| crystal | symmetry | system | method | volume [Å³ per atom] | observed |
|---|---|---|---|---|---|
| monoclinic Li<sub>3</sub>ScO<sub>2</sub>(N<sub>3</sub>)<sub>2</sub> | C2/m | - | r2SCAN | 10.2 | - |
| Ce2SbAs | R-3m | - | r2SCAN+rVV10 | 30.6 | - |
| La3Ce4Th4 | I4/mmm | - | r2SCAN | 31.7 | - |
| tetragonal Mo<sub>2</sub>CrB<sub>2</sub> | P4/mbm | - | r2SCAN | 10.5 | - |
| IrO2 | P42/mnm | - | r2SCAN | 10.6 | volume = 10.68 Å³/atom (diffraction) |
| PbSb2O6-type nickel(II) antimonate | - | - | r2SCAN | 11.4 | - |
| orthorhombic Rb<sub>2</sub>NaGaAs<sub>2</sub> | Pccm | - | rev-vdW-DF2 | 29.4 | - |
| orthorhombic Th<sub>2</sub>Ni<sub>2</sub>Sn | Cmmm | - | r2SCAN | 21.9 | - |
| TlLuO2 | R-3m | - | HSE06+D3 | 15.7 | - |
| triclinic NiV(OH)<sub>6</sub> | P1 | - | r2SCAN+U+rVV10 | 7.1 | - |
| rhombohedral lithium pentaferrite (LiFe<sub>5</sub>O<sub>8</sub>) | R-3m | - | r2SCAN+U | 10.3 | LiFe5O8 (P4332): volume = 10.28 Å³/atom (diffraction) |
| Ba10N5BrCl4 | R-3m | - | r2SCAN+rVV10 | 27.6 | - |
| tetragonal PbUBr | P4/nmm | - | r2SCAN+rVV10 | 28.9 | - |
| Zn2TiO4 | P4322 | - | r2SCAN | 10.8 | volume = 10.81 Å³/atom (diffraction) |
| orthorhombic BaSi<sub>6</sub>ON<sub>8</sub> | Pnnm | - | r2SCAN | 12.0 | - |
| hexagonal NaCaY<sub>2</sub>F<sub>9</sub> | P6<sub>3</sub> | - | r2SCAN | 12.5 | - |
| Mg2Hf2Ta2O11 | C2/m | no spin | PBE | 13.4 | - |
| trigonal KAg<sub>3</sub>Se<sub>2</sub> | P-3m1 | - | HSE06 | 31.7 | KAg3Se2 (C2/m): volume = 23.98 Å³/atom (diffraction) |
| Ca2Rh5B4 | Fmmm | - | PBE | 13.8 | volume = 13.54 Å³/atom (diffraction) |
| orthorhombic Mg<sub>2</sub>Pt | Fddd | - | PBE | 19.2 | - |
| orthorhombic Hf<sub>3</sub>CoN | Cmcm | - | r2SCAN+rVV10 | 15.3 | - |
| tetragonal silver tetraiodocadmate (Ag<sub>2</sub>CdI<sub>4</sub>) | I-4 | - | r2SCAN+rVV10 | 36.4 | - |
| cubic Fe<sub>2</sub>TiGa | Fm-3m | - | r2SCAN | 13.2 | volume = 12.54 Å³/atom (diffraction) |
| orthorhombic Rb<sub>2</sub>CaFeF<sub>6</sub> | Immm | - | r2SCAN+U | 16.0 | - |
| Li3Mg3Cu | R3m | - | r2SCAN | 18.4 | - |
| α-zirconium nitride iodide | - | - | r2SCAN+rVV10 | 24.3 | - |
| monoclinic barium calcium tungsten oxide (Ba<sub>2</sub>CaWO<sub>6</sub>) | C2/m | - | r2SCANh | 14.8 | Ba2CaWO6 (I4/m): volume = 14.76 Å³/atom (diffraction) |
| orthorhombic K<sub>2</sub>Co<sub>2</sub>O<sub>5</sub> | Fdd2 | - | r2SCAN+U | 15.8 | - |
| orthorhombic potassium metaphosphate (KPO<sub>3</sub>) | Pnma | - | PBE | 17.2 | volume = 17.11 Å³/atom (diffraction) |
| calcium acetylide-II | - | - | r2SCAN | 16.2 | CaC2 (P-1): volume = 16.32 Å³/atom (diffraction) |
| monoclinic KLa<sub>2</sub>CuS<sub>6</sub> | C2/c | - | r2SCAN | 25.0 | - |
| monoclinic Cs<sub>3</sub>Gd<sub>2</sub>O<sub>5</sub> | Pm | - | r2SCAN | 20.2 | - |